Computed values

- La2RuAlO6 (R-3): HSE03 total magnetic moment per atom 0.10 μB per atom
- L12 FePd3, +3% biaxial strain in the (110) plane: PBEsol total magnetic moment per atom 1.08 μB per atom; vs experiment: unstrained FePd3 (Pm-3m): saturation moment per atom 1.09 μB (experimental moment per formula unit)
- CsOsF6 (R-3), -3% uniaxial strain along [1-100]: LDA total magnetic moment per atom 0.38 μB per atom
- NiC2N2SeS (Cm): HISS total magnetic moment per atom 0.29 μB per atom
- Au2CrO2 (P-3m1), -1% biaxial strain in the (0001) plane: LDA (remark: doubtful: the k-mesh, or the interpolation on it, may be too coarse) total magnetic moment per atom 0.54 μB per atom
- HfCo4Pt (F-43m): LDA total magnetic moment per atom 0.93 μB per atom
- Co2ZnSn (Fm-3m), +1.6% biaxial strain in the (110) plane: rMGGAC (remark: doubtful: the run may have ended in a false, metastable or unconverged electronic or spin state) total magnetic moment per atom 0.31 μB per atom
- L12 Fe3Pt (Pm-3m), +3% biaxial strain in the (111) plane, other dimensions held: SCAN total magnetic moment per atom 2.38 μB per atom; vs experiment: unstrained Fe3Pt (Cu3Au (L1_2) type, ordered, Pm-3m): saturation moment per atom 2.2 μB (extrapolated to 0 K, magnetization)
- D03 triiron silicide: LAK total magnetic moment per atom 1.89 μB per atom; vs experiment: saturation moment per atom 1.21 μB (D0_3 (AlFe3 type), 6.5 K)
- Ni7Al (I4/mmm), +1.5% biaxial strain in the (100) plane: PBEsol total magnetic moment per atom 0.32 μB per atom
- Ba2OsBiO6 (R-3), at 3 GPa: mBEEF (remark: not the ground state) total magnetic moment per atom 0.30 μB per atom
- VClBr3 (Pmn2_1), at 3 GPa: r2SCAN+D3(BJ) total magnetic moment per atom 0.20 μB per atom